Calculated properties

[DFT-PBEsol] Cu4O3 (space group I41/amd): lattice parameter along the a axis = 5.804 Å, lattice parameter c = 9.775 Å; vs experiment: a = 5.837, c = 9.932 Å (paramelaconite)
[DFT-PBEsol] monoclinic SnCaSiO5 (space group C2/c, No. 15): lattice parameter along the a axis = 6.691 Å, lattice parameter b = 8.906 Å, lattice parameter c = 7.169 Å, β = 113.46 deg; vs experiment: a = 6.668 Å (X-ray diffraction, on the paper's own axes)
[r2SCAN+rVV10] chalcopyrite CdSiAs2: lattice parameter along the a axis = 5.897 Å, lattice parameter c = 10.887 Å; vs experiment: a = 5.884, c = 10.882 Å (chalcopyrite, 298 K)
[DFT-r2SCAN] monoclinic Ba6SbB3S12 (space group P21/c, No. 14): lattice parameter along the a axis = 12.987 Å, lattice parameter b = 21.230 Å, lattice parameter c = 8.500 Å, β = 101.90 deg